DFT (PBEsol) predicts that the hcp Y (10-11) surface (P63/mmc, hexagonal) (5.4 Å film) has a mean distance to the nearest neighbour of 3.342 Å, a distance between the film's outermost nuclei of 2.936 Å and a shortest distance between two atoms of 3.292 Å.
BLYP gives the (100) face of Hf2Pd intermetallic (I4/mmm, tetragonal) (8.2 Å film) (remark: doubtful: it includes the strain energy of another functional's geometry) a surface energy of 1.7 J/m2.
PET-OMat-S (machine-learned potential) gives FeCoNi intermetallic (C2/m, monoclinic) a volume of 11 Å³/atom.
DFT (PBEsol) predicts that Cd5S3SeTe (R3m, rhombohedral) has a lattice constant a of 4.242 Å and a lattice constant c of 52.17 Å.
optB88-vdW predicts that a neutral Cu vacancy (site 2 of 3) in PtCu3Al6 (P3m1) (30-atom cell) has a density of states within about 0.4 eV of the Fermi level of 0.255 states/eV per atom.
Experiment gives Pt (Fm-3m) a plasma energy of 6.6 eV (300 K, infrared Drude fit). SCAN predicts that Pt (Fm-3m, cubic) has a density of states within about 0.4 eV of the Fermi level of 1.383 states/eV per atom, a Drude plasma energy (mean over directions) of 9.319 eV and a resistivity times mean free path, ρλ (mean over directions) of 3.456 10⁻¹⁶ Ω m².
In experiments on HfO2 (P21/c), the smallest direct gap is 5.61 eV (monoclinic, powder, 300 K, diffuse reflectance). HSE06@PBE predicts that m-HfO2 has a calculated smallest direct gap of 5.949 eV.
r2SCAN meta-GGA gives Ta2W intermetallic (P4/mmm, tetragonal) a lattice constant a of 3.243 Å and a lattice constant c of 9.861 Å.
MACE-MPA-0 (machine-learned potential) gives the (010) surface of CdHgZnTe3 (Cm) (4.6 Å film) a surface energy of 0.1 J/m2.
PBE+D4 predicts that the (001) surface of rock-salt SrO (Fm-3m) (12.8 Å film) (remark: doubtful: it includes the strain energy of another functional's geometry) has a surface energy of 0.7 J/m2.
WC gives the L12 FeNi3 (111) surface (Pm-3m, cubic) (6.1 Å film) a net moment of 1.3 μB/atom.
PBE+D3(BJ) gives HfTiS4 (hafnium titanium sulfide) (P2/m, monoclinic) a density of 4.959 g/cm³, a mean distance to the nearest neighbour of 2.449 Å, a mean distance from Hf to its 6 nearest neighbours of 2.515 Å and a mean distance from Ti to its 6 nearest neighbours of 2.437 Å.
r2SCAN meta-GGA predicts that the (001) face of WMo2 intermetallic (Fmmm, orthorhombic) (13.3 Å film) (remark: doubtful: it includes the strain energy of another functional's geometry) has a surface energy of 3.0 J/m2.
DFT (PBE) predicts that the beta-SrSi2 (110) surface (7.9 Å film) has a mean distance to the nearest neighbour of 2.611 Å, a distance between the film's outermost nuclei of 6.344 Å and a shortest distance between two atoms of 2.307 Å.
DFT (PBEsol) predicts that the (11-20) face of LiAlS2 (lithium aluminum sulfide) (P3m1, trigonal) (5.6 Å film) has a calculated band gap of 2.8 eV.
PET-OMAD-S (machine-learned potential) predicts that monoclinic Cu2GeS3 (Cc, monoclinic) has a volume of 18 Å³/atom.
When Si0.5Ge0.5 (alloy, amorphous) is measured, the optical gap is 1.45 eV (film, hydrogenated a-Si,Ge:H, about 50 at.% Ge, glow discharge, Tauc plot). HSE06 hybrid DFT gives SiGe (Cm) a calculated widest gap near the Fermi level of 1.188 eV and a calculated gap between filled and empty levels of 1.188 eV.
DFT (PBE) predicts that 2H-InCuO2 (P63/mmc, hexagonal) has a lattice constant a of 3.360 Å and a lattice constant c of 11.64 Å.
r²SCAN+rVV10 predicts that HfTa2Ge6 (hafnium tantalum germanide) (C222, orthorhombic) has a density of states within about 0.2 eV of the Fermi level of 0.235 states/eV per atom.
In experiments on CdTe (F-43m), the ionisation energy is 5.78 eV. DFT (PBEsol) predicts that the wurtzite CdTe (10-10) surface (11.9 Å film) has an ionization energy of 5.3 eV.
DFT (PBEsol) gives Re2AlB2 (rhenium aluminum boride) (Cmmm, orthorhombic) a density of states within about 0.2 eV of the Fermi level of 0.306 states/eV per atom.
MACE-MPA-0 (machine-learned potential) gives O_i^{×} in Li2TaNbO6 (lithium tantalum niobium oxide) (R3, rhombohedral) (40-atom cell, from the pure elements) a defect formation energy of 1.7 eV.
PET-MAD-S 1.6 (machine-learned potential) predicts that Te_Se^{×} (site 3 of 4) in WSeTe (P3m1, trigonal) (36-atom cell, from the pure elements) (remark: doubtful: it includes the strain energy of another functional's geometry) has a defect formation energy of 0.8 eV.
Measurements on the (110) surface of Cu (Fm-3m) find a work function of 4.48 eV (fcc, single crystal, (110) face, photoemission). PBEsol+D3(BJ) predicts that the fcc Cu (110) surface (6.3 Å film) has a work function of 4.4 eV.
DFT (PBEsol) predicts that the (11-20) face of TaNbN2 (tantalum niobium nitride) (P-6m2, hexagonal) (5.9 Å film) has a surface energy of 2.9 J/m2.
In the lab, bulk ZnGeP2 (chalcopyrite, I-42d) shows a band gap of 2.2 eV (298 K). HSE06 hybrid DFT gives the chalcopyrite-type ZnGeP2 (110) surface (7.8 Å film) a calculated band gap of 1.4 eV.
revPBE predicts that a (100)-oriented film of NiSi (nickel silicide) (about 10 Å thick, with Al for the outermost Si) has a work function of 4.1 eV.
PBE+D3(BJ) gives Al3InN2As2 (P3m1) a density of states within about 0.4 eV of the Fermi level of 0.102 states/eV per atom.
Experimentally, Al2SiO5 (P-1) has a volume of 9.19 Å³/atom (diffraction). DFT (PBEsol) gives Al2SiO5 (Cmcm, orthorhombic) a volume of 9 Å³/atom.
DFT (PBEsol) predicts that the (010) surface of PbSO3 (P21/m) (5.3 Å film) has a calculated band gap of 3.3 eV.
Measurements on CsCl (Pm-3m) find a = 4.12 Å (CsCl type, from d-spacing of (100), powder X-ray diffraction) and a density of 3.99 g/cm³ (CsCl structure, 295 K). DFT (PBEsol) predicts that α-CsCl (Pm-3m) has a lattice constant a of 4.068 Å, a density of 4.152 g/cm³, a mean distance to the nearest neighbour of 3.523 Å and a mean distance from Cl to its 8 nearest neighbours of 3.523 Å.
DFT-LDA gives the (10-11) surface of akimotoite (MgSiO3) (R-3) (7.8 Å film) an electron affinity of 2.5 eV.